Calculated properties

Formula	Space group	Case	Method	Remark	Result	measured
B11 TiAg	P4/nmm	-	EAM (force field)	-	lowest optical phonon at the zone centre (negative if imaginary) 84.42 cm⁻¹	-
BaSrSb4O12	P2/m	uniaxial strain ε = +1.5% along [100]	MACE-MPA-0 (machine-learned potential)	-	volume 15.8 Å³/atom	-
β-silicon nitride	-	starting from the P63 structure	revPBE	doubtful: it includes the strain energy of another functional's geometry	energy relative to the P63/m structure 0.01 meV/atom	-
BaSrNb2O6	P4/mmm	strained +6.75% in shear between [110] and [001]	r2SCAN	-	density of states within about 0.2 eV of the Fermi level 0.257 states/eV per atom; energy relative to the unstrained cell 14.96 meV/atom; shear stress 5.256 GPa	-
V2PbGe	Pmmm	-	PET-OMat-S (machine-learned potential)	-	volume 17.4 Å³/atom	-
FeNi5	P-3m1	at 4 GPa	PBE	-	lattice constant a 2.479 Å; lattice constant c 12.18 Å; density 8.950 g/cm³; mean distance to the nearest neighbour 2.474 Å; shortest distance from Fe to its first shell of neighbours 2.479 Å; longest distance from Fe to its first shell of neighbours 2.491 Å	-
cristobalite-like boron phosphate	-	+1.6% equibiaxial strain in (001), other strain components zero	PBEsol	doubtful	hole mass (harmonic mean over directions) 2.824 m_e	-
ordered Ta5Ge1.5Si1.5	Fmm2	uniaxial strain ε = +1% along [001]	PBE	-	density of states within about 0.4 eV of the Fermi level 0.506 states/eV per atom; energy relative to the unstrained cell 1.503 meV/atom; uniaxial stress, positive in tension 3.050 GPa	-
LiSb3O8	P21/c	at 9 GPa	PBEsol	-	volume 10.8 Å³/atom	LiSb3O8 (P21/c) at ambient pressure: volume 11.20 Å³/atom (diffraction)
CdHgSTe	R3m	+3% biaxial strain in the (0001) plane, other dimensions held	PBE	-	lowest optical phonon at the zone centre (negative if imaginary) 18.54 cm⁻¹	-
ordered InAs0.75P0.25	P-43m	-	r2SCAN	-	shear modulus (Hill average) 30.17 GPa; Young's modulus (Hill average) 77.58 GPa; elastic constant C11 86.83 GPa; elastic constant C12 47.22 GPa; elastic constant C44 39.99 GPa	-
wurtzite GaN	P63mc	+1.5% biaxial strain in the (0001) plane, other dimensions held	WC	-	calculated smallest direct gap 1.680 eV	unstrained GaN (P63mc): band gap 3.42 eV (direct)